Simulation summary

RPA@r²SCAN run on T-YTaO4 (I41/a) finished: formation energy per atom = -3.52 eV per atom [expt.: YTaO4 (M' monoclinic, P2/c): formation enthalpy -2067 kJ/mol (powder, 298 K, oxide melt solution calorimetry with literature oxide enthalpies)]
rVV10 run on tetragonal CuScS2 (I-42d) finished: formation energy per atom = -1.29 eV per atom
SevenNet-l3i5+D3(BJ) (machine-learned potential) run on rhombohedral InGaSe3 (R3m) finished: formation energy per atom = -0.53 eV per atom
r2SCAN meta-GGA run on tetragonal Ir3Co (I4/mmm) (remark: doubtful: it includes the strain energy of another functional's geometry) finished: formation energy per atom = 0.01 eV per atom
HSE06 hybrid DFT run on rhombohedral Hf2CTe (R3m) finished: formation energy per atom = -0.96 eV per atom
MACE-MPA-0 (machine-learned potential) run on tetragonal CsAuS2 (P4/mbm) finished: formation energy per atom = -0.59 eV per atom
PET-MAD-S 1.6 (machine-learned potential) run on orthorhombic TaNb2SiGe (Cmmm), superlattice, 2/2 stacking finished: formation energy per atom = -0.59 eV per atom
HSE06 hybrid DFT run on La2NiPtCu4 (Pm), 1 + 1 superlattice (remark: doubtful: it includes the strain energy of another functional's geometry) finished: formation energy per atom = -0.38 eV per atom
BEEF-vdW run on KNaNb2O6 (Pmma), 2 + 2 superlattice (remark: doubtful: it includes the strain energy of another functional's geometry) finished: formation energy per atom = -2.55 eV per atom
r2SCAN meta-GGA run on cubic Ni4InSb (F-43m) finished: formation energy per atom = 0.06 eV per atom
r2SCAN meta-GGA run on orthorhombic CdSiAsP (I212121), superlattice, 1/1 stacking finished: formation energy per atom = -0.24 eV per atom
HSE06 hybrid DFT run on cubic TaMo2 (Fd-3m) (remark: doubtful: it includes the strain energy of another functional's geometry) finished: formation energy per atom = 0.02 eV per atom
OFR2 run on tetragonal W2Ag2CuAl3 (P4mm) (remark: doubtful: it includes the strain energy of another functional's geometry) finished: formation energy per atom = 0.26 eV per atom
DFT (PBEsol) run on tetragonal NdYGa4Sb2 (P4/mmm), superlattice, 1/1 stacking (remark: doubtful: the cells may be in different spin or electronic states, so their differences needn't come from the stated change) finished: formation energy per atom = -0.57 eV per atom
optB86b-vdW run on orthorhombic HfZrFeNi (Amm2) (remark: doubtful: it includes the strain energy of another functional's geometry) finished: formation energy per atom = -0.35 eV per atom
HSE06 hybrid DFT run on monoclinic ordered CuAl0.5In0.5Br4 (C2), superlattice, 1/1 stacking finished: formation energy per atom = -0.98 eV per atom
r2SCAN meta-GGA run on orthorhombic IrCo3 (Imm2) finished: formation energy per atom = 0.00 eV per atom
DFT-LDA run on tetragonal ordered Zr0.5Ti0.5Al3 (I4mm), superlattice, 1/1 stacking finished: formation energy per atom = -0.49 eV per atom
HSE06 hybrid DFT run on rhombohedral AuIn4Sb (R-3m) (remark: doubtful: it includes the strain energy of another functional's geometry) finished: formation energy per atom = -0.10 eV per atom
PET-OMAD-S (machine-learned potential) run on cubic Mg2YAg (F-43m) finished: formation energy per atom = -0.20 eV per atom
r2SCAN meta-GGA run on orthorhombic ordered Sr0.5Ca0.5NiSnGe2 (Aem2), superlattice, 2/2 stacking finished: formation energy per atom = -0.40 eV per atom
r²SCAN+rVV10 run on orthorhombic ordered Mo0.5W0.5Cr5 (Pmmm), superlattice, 1/1 stacking (remark: doubtful: it includes the strain energy of another functional's geometry) finished: formation energy per atom = 0.27 eV per atom
HSE06 hybrid DFT run on orthorhombic IrGe (Pnma) finished: formation energy per atom = -0.45 eV per atom [expt.: formation enthalpy -66.2 kJ/mol (by direct synthesis calorimetry)]
SG4 run on monoclinic IrRhSi2 (P21/m), superlattice, 1/1 stacking finished: formation energy per atom = -0.86 eV per atom
TM run on monoclinic HfZrB (P2/m), superlattice, 1/1 stacking (remark: doubtful: it includes the strain energy of another functional's geometry) finished: formation energy per atom = -0.54 eV per atom
r2SCAN meta-GGA run on rhombohedral NbWB4 (R-3m), superlattice, 2/2 stacking finished: formation energy per atom = -0.51 eV per atom
PET-OMat-S (machine-learned potential) run on orthorhombic GdYRu2Pd2 (Imm2), superlattice, 1/1 stacking finished: formation energy per atom = -0.50 eV per atom
DFT (PBEsol) run on monoclinic ordered Sr0.5Ca0.5AuZn (P21/c), superlattice, 2/2 stacking finished: formation energy per atom = -0.58 eV per atom
r2SCAN meta-GGA run on orthorhombic Au3Sn (Imm2) finished: formation energy per atom = 0.01 eV per atom
r2SCAN meta-GGA run on tetragonal ordered Zr0.5Ti0.5MnCoGa (P-4m2), superlattice, 1/1 stacking (remark: doubtful: it includes the strain energy of another functional's geometry) finished: formation energy per atom = -0.24 eV per atom
BEEF-vdW run on tetragonal Co2PtPdCuSi (P-4m2), superlattice, 2/2 stacking (remark: doubtful: it includes the strain energy of another functional's geometry) finished: formation energy per atom = 0.09 eV per atom
r²SCAN+rVV10 run on hexagonal ordered Hf0.5Ti0.5S2 (P-6m2), superlattice, 1/1 stacking (remark: doubtful: it includes the strain energy of another functional's geometry) finished: formation energy per atom = -1.50 eV per atom